Comparing methods with experiment: band gap

### spinel Fe2GeO4
| source | value | notes |
|---|---|---|
| HLE17, on the r2SCAN+U structure | 0.97 eV | calculated |
| HSE06 | 2.15 eV | calculated |
| PBE | 0.00 eV | calculated |
| rSCAN | 0.00 eV | calculated |
| LDA | 0.00 eV | calculated |
| expt. | 2.3 eV | optical gap, spinel, single crystal, approximate, optical absorption edge |

### Zn2InGaO5 (P63/mmc)
| source | value | notes |
|---|---|---|
| GW (G0W0@r2SCAN) | 3.53 eV | calculated |
| PBE | 1.16 eV | calculated |
| LDA | 1.01 eV | calculated |
| HSE06 | 3.06 eV | calculated |
| PBEsol | 1.21 eV | calculated |
| expt. | 3.16 eV | powder, diffuse reflectance |
| expt. | 3.23 eV | powder, optical gap |

### Nb5Si3 (I4/mcm)
| source | value | notes |
|---|---|---|
| rev-vdW-DF2 | 0.00 eV | calculated |
| r2SCAN | 0.00 eV | calculated |
| vdW-DF2 | 0.00 eV | calculated |
| PBEsol | 0.00 eV | calculated |
| HSE06 | 0.00 eV | calculated |
| expt. | 0 eV | metallic, no gap |

### LaPd2Ge2 (I4/mmm)
| source | value | notes |
|---|---|---|
| r2SCAN | 0.00 eV | calculated |
| LDA | 0.00 eV | calculated |
| PBE | 0.00 eV | calculated |
| PBEsol | 0.00 eV | calculated |
| PBE+SOC | 0.00 eV | calculated |
| expt. | 0 eV | a metal, no gap |

### Cu2S (P21/c)
| source | value | notes |
|---|---|---|
| r2SCAN+rVV10 | 0.24 eV | calculated |
| expt. | 1.2 eV | p-type |

### SrRu2O6 (P-31m)
| source | value | notes |
|---|---|---|
| mBJ | 0.00 eV | calculated |
| PBEsol | 0.00 eV | calculated |
| GW (G0W0@r2SCAN) | 1.61 eV | calculated |
| BLYP | 0.00 eV | calculated |
| PBE | 0.41 eV | calculated |
| expt. | 0.4 eV | single crystal, 10 K, Ru L3 RIXS |

### zinc-blende InSb
| source | value | notes |
|---|---|---|
| GW (G0W0@HSE06) | 0.36 eV | calculated |
| mBJ | 0.31 eV | calculated |
| PBE0 | 0.85 eV | calculated |
| PBEsol | 0.00 eV | calculated |
| LDA | 0.00 eV | calculated |
| expt. | 0.17 eV | 298 K |

### ThCoC2 (Amm2)
| source | value | notes |
|---|---|---|
| r2SCAN | 0.00 eV | calculated |
| expt. | 0 eV | a metal, no gap |

### HgCl2 (Pnma)
| source | value | notes |
|---|---|---|
| GW (G0W0@PBEsol) | 5.11 eV | calculated |
| r2SCAN0 | 5.28 eV | calculated |
| optB88-vdW | 2.59 eV | calculated |
| GW (G0W0@PBE) | 5.11 eV | calculated |
| LDA | 2.63 eV | calculated |
| expt. | 4.4 eV | - |
| expt. | 4.45 eV | optical gap, 300 K, optical absorption edge |

### ZnMoO4 (P2/c)
| source | value | notes |
|---|---|---|
| PBEsol | 2.16 eV | calculated |
| HSE06 | 3.56 eV | calculated |
| GW (G0W0@r2SCAN) | 3.65 eV | calculated |
| DD-r2SCANH | 4.01 eV | calculated |
| LDA | 2.10 eV | calculated |
| expt. | 3.22 eV | wolframite |
| expt. | 3.17 eV | optical gap, at an unstated temperature, by optical absorption, on a powder of microcrystals |

### FeSi-type MnSi
| source | value | notes |
|---|---|---|
| LDA | 0.00 eV | calculated |
| HSE06 | 0.00 eV | calculated |
| PBEsol | 0.00 eV | calculated |
| PBE0 | 0.00 eV | calculated |
| PBE | 0.00 eV | calculated |
| expt. | 0 eV | a metal, no gap |

### palladinite (PdO)
| source | value | notes |
|---|---|---|
| LDA | 0.00 eV | calculated |
| optB86b-vdW | 0.00 eV | calculated |
| PBE | 0.00 eV | calculated |
| PBE0 | 1.67 eV | calculated |
| SCAN+rVV10 | 0.00 eV | calculated |
| expt. | 0.6 eV | optical gap, 298 K, diffuse reflectance |
| expt. | 1.0 eV | - |
| expt. | 0.8 eV | optical gap, 298 K, Kramers-Kronig analysis |

### ilmenite-type ZnTiO3 (R-3)
| source | value | notes |
|---|---|---|
| HSE06 | 4.77 eV | calculated |
| r2SCAN | 3.48 eV | calculated |
| GW (G0W0@r2SCAN) | 4.98 eV | calculated |
| PBEsol | 3.03 eV | calculated |
| GW (G0W0@HSE06) | 5.37 eV | calculated |
| expt. | 3.1 eV | - |
| expt. | 3.06 eV | - |

### RbBiS2 (R-3m)
| source | value | notes |
|---|---|---|
| GW (G0W0@PBEsol) | 2.12 eV | calculated |
| PBE | 1.35 eV | calculated |
| GW (G0W0@PBE) | 2.13 eV | calculated |
| LDA | 1.26 eV | calculated |
| r2SCAN | 1.68 eV | calculated |
| expt. | 1.36 eV | 300 K, thermal gap |

### Cs3ZnI5 (Pnma)
| source | value | notes |
|---|---|---|
| r2SCAN+rVV10 | 3.69 eV | calculated |
| HSE06 | 4.27 eV | calculated |
| expt. | 4.33 eV | optical gap, zero-dimensional halide with isolated ZnI4 tetrahedra, diffuse reflectance |

### Zr2Ga (I4/mcm)
| source | value | notes |
|---|---|---|
| r2SCAN | 0.00 eV | calculated |
| HSE06 | 0.00 eV | calculated |
| LDA | 0.00 eV | calculated |
| PBE | 0.00 eV | calculated |
| PBEsol | 0.00 eV | calculated |
| expt. | 0 eV | C16, a metal, no gap |